DFT results

Formula; Symmetry; Method; Average volume per atom [Å³ per atom]; measured
Nb1 O5 Ta1; P2/m; revPBE; 18.4; -
luzonite AlGa3As4; P-43m; MACE-MPA-0 (machine-learned potential); 23.6; -
S; P3221; r²SCAN+rVV10; 24.7; S (Fddd): volume = 25.78 Å³/atom (diffraction)
Li3VS4; P-43m; PET-OMAD-S (machine-learned potential); 25.6; -
AgCuS2; P21/c; DFT (PBE); 19.4; -
As6 Pb1 Sn2 Zn3; P-4m2; DFT (PBE); 26.8; -
O7 P2 Si1; P21/c; DFT (PBE); 9.7; O7 P2 Si1 (P63): volume = 11.48 Å³/atom (diffraction)
Al2 Se3; Cc; DFT (PBEsol); 24.5; volume = 24.63 Å³/atom (diffraction)
Hf2 S6 Zr1; C2/m; PBE+D3(BJ); 21.6; -
Au1 Bi3 Ga2; P6/mmm; PET-OMat-S (machine-learned potential); 26.3; -
GeSiO4; I-4; MACE-MPA-0 (machine-learned potential); 16.3; -
Ag1 Br4 Ga1; Cmcm; MACE-MPA-0+D3(BJ) (machine-learned potential); 33.7; -
alpha-SrSi2; -; PET-OMAD-S (machine-learned potential); 22.8; volume = 23.04 Å³/atom (diffraction)
Ca2 Hf4 O12 Sn1 Zn1; Immm; SevenNet-l3i5 (machine-learned potential); 12.9; -
In6 O12 W1; R-3; DFT (PBE); 12.8; volume = 12.19 Å³/atom (diffraction)
C3 Hf1 Nb2; C2/m; DFT (PBE); 11.6; -
Ga1 In1 Li3; R3m; RPBE; 18.1; -
Al1 Cu1; R-3m; DFT (PBEsol); 13.4; Al1 Cu1 (C2/m): volume = 14.03 Å³/atom (diffraction)
Zr3HfSe8; Pmm2; PET-OMat-S+D3(BJ) (machine-learned potential); 25.7; -
B3 Hf8 N1 O4; R-3m; MACE-MPA-0 (machine-learned potential); 12.7; -
Cd3 Se4 Zn1; P3m1; DFT (PBEsol); 26.7; -
Pt8 Ti1; I4/mmm; MEAM (force field); 15.2; volume = 14.96 Å³/atom (diffraction)
Au2O3; Fdd2; SevenNet-0 (machine-learned potential); 14.2; volume = 12.95 Å³/atom (diffraction)
Al1 As1 Ga1 In2 P3; Pmm2; DFT (PBE); 24.2; -